First-principles data

Task: estimate the DFT (PBEsol) result for B1 Hf4 O3 in Pm-3m.
Answer: density of states within about 0.2 eV of the Fermi energy 0.424 states/eV per atom, Hill-averaged shear modulus G_H 93.78 GPa, VRH Young's modulus 245.9 GPa, elastic constant C11 462.6 GPa, elastic constant C12 93.97 GPa and elastic constant C44 57.50 GPa

Q: What does DFT (PBEsol) give for C1 Co3 Rh1 in Pm-3m (in the RhCo3N lattice)?
A: The density of states within about 0.2 eV of the Fermi energy is 1.625 states/eV per atom, the spin polarisation near the Fermi level is -31.16 %, the Hill-averaged shear modulus G_H is 89.05 GPa, the VRH Young's modulus is 233.6 GPa, the elastic constant C11 is 370.9 GPa and the elastic constant C12 is 125.0 GPa.

Task: estimate the DFT (r2SCAN) result for Co1 Cr8 in I4/mmm (+3% (001) biaxial strain) (remark: doubtful).
Answer: density of states within about 0.2 eV of the Fermi energy 0.752 states/eV per atom, spin polarisation near the Fermi level 14.49 %, max. atomic spin moment m_s 1.693 μB, strain energy 25.74 meV/atom and mean in-plane stress σ_∥ (positive = tensile) 11.54 GPa

Q: What does hybrid DFT (HSE06) give for Cr1 P1 Ru1 in Pnma (P = 7.5 GPa)?
A: The theoretical E_g (direct) is 0.586 eV, the max. atomic spin moment m_s is 3.370 μB and the optical transition energy (median) is 2.502 eV.

Q: What does DFT (r2SCAN) give for triuranium silicide (U3Si) in I4/mcm?
A: The cell parameter a is 5.957 Å, the cell length c is 8.534 Å, the mass density is 16.28 g/cm^3 and the average nearest-neighbor distance is 2.861 Å.
When it is measured, a = 6.029, c = 8.687 Å (D0c type) and the density is 15.6 g/cm³.

Q: What does DFT (r2SCAN) give for C1 N3 Nb2 Zr2 in R-3m?
A: The mass density is 7.538 g/cm^3, the average nearest-neighbor distance is 2.241 Å, the cell parameter a is 3.219 Å, the cell length c is 31.10 Å and the mean bond length between the Nb site and its 6 nearest neighbours is 2.223 Å.

Q: What does PBEsol+DMFT give for Ga4 Pd2 Sc1 in R-3m?
A: The theoretical band gap is 0.0 eV.

Task: estimate the PET-OMat-S (machine-learned potential) result for Rb3AgNa2Li2Te4 in Fmm2 (remark: without LO-TO splitting).
Answer: top zone-centre optical mode 310 cm^-1

Q: What does hybrid DFT (HSE06) give for C1 Fe2 Sn1 W1 in P4/mmm (+1% (001) biaxial strain)?
A: The net spin moment is 0.8 Bohr magnetons per atom.

Q: What does HISS give for CdGd3O in R-3m (-3% uniaxial strain along [0001])?
A: The max. atomic spin moment m_s is 7.071 μB.

Q: What does PET-OMat-S (machine-learned potential) give for Fe2 In1 in P-3m1?
A: The elastic constant C44 is 49.82 GPa, the Poisson's ratio from the Hill-averaged bulk and shear moduli is 0.314, the longitudinal wave velocity of the polycrystalline aggregate is 4.665 km s⁻¹, the isotropic aggregate V_S is 2.431 km s⁻¹ and the elastic-constant Debye temperature T_D is 329.9 K.

Task: estimate the DFT-LDA result for Ag1 Al3 Co1 Ni1 in P4mm.
Answer: density of states within about 0.4 eV of the Fermi energy 0.417 states/eV per atom, spin polarisation near the Fermi level 1.36 % and max. atomic spin moment m_s 0.380 μB

Q: What does DFT (r2SCAN) give for Hg8 S3 Se4 Te1 in P4/mmm?
A: The formation energy per atom is -0.1 eV per atom.

Task: estimate the DFT (r2SCAN) result for Ca2 Lu1 P3 Pd7 in I-4m2.
Answer: average volume per atom 17 Å³/atom

Q: What does SevenNet-0 (machine-learned potential) give for Ga1 Mo1 Rh6 in P4/mmm (uniaxial strain ∥ [100]: +1.2%)?
A: The strain energy is 0.956 meV/atom and the σ_uniaxial (tensile > 0) is 1.726 GPa.

Task: estimate the DD-r2SCANH result for Ag1 Al2 Na1 Te4 in I-4.
Answer: theoretical E_g (direct) 2.701 eV

Task: estimate the DFT (PBEsol) result for B2 Mo0.5W0.5.
Answer: density of states within about 0.2 eV of the Fermi energy 0.518 states/eV per atom and ⟨v_F⟩ 6.427 10⁵ m/s

Q: What does DFT (PBEsol) give for Mo13 Ta1 W2 in P4/mmm?
A: The average volume per atom is 15 Å³/atom.

Q: What does DFT (r2SCAN) give for Al1 Co3 Ti2 in Cmmm?
A: The formation energy per atom is -0.5 eV per atom.

Task: estimate the DFT (PBEsol) result for Cu1 Pd2 Sn1 in P4/mmm.
Answer: elastic constant C13 143.1 GPa, elastic constant C33 221.3 GPa, elastic constant C44 64.88 GPa, Poisson's ratio from the Hill-averaged bulk and shear moduli 0.353, longitudinal wave velocity of the polycrystalline aggregate 4.680 km s⁻¹ and isotropic aggregate V_S 2.228 km s⁻¹

Q: What does DFT (PBEsol) give for In2Ga2SnO8 in C2/m (remark: doubtful)?
A: The hole effective mass (harmonic mean over directions) is 0.725 m₀.

Q: What does B3LYP give for BiAs3Se6 in P21/m (-1.5% biaxial strain in the (001) plane)?
A: The theoretical E_g (direct) is 1.812 eV.

Q: What does TASK give for indium monosulfide (InS) in Pnnm (strained +2.25% in shear between [010] and [100])?
A: The theoretical band gap is 2.3 eV.
As measured, unstrained InS (orthorhombic, Pnnm) has a band gap of 2.11 eV (single crystal, 10 K, optical absorption).

Task: estimate the DFT-LDA result for Ag1 Ru1 W2 in P4/mmm.
Answer: density of states within about 0.2 eV of the Fermi energy 0.600 states/eV per atom and ⟨v_F⟩ 4.717 10⁵ m/s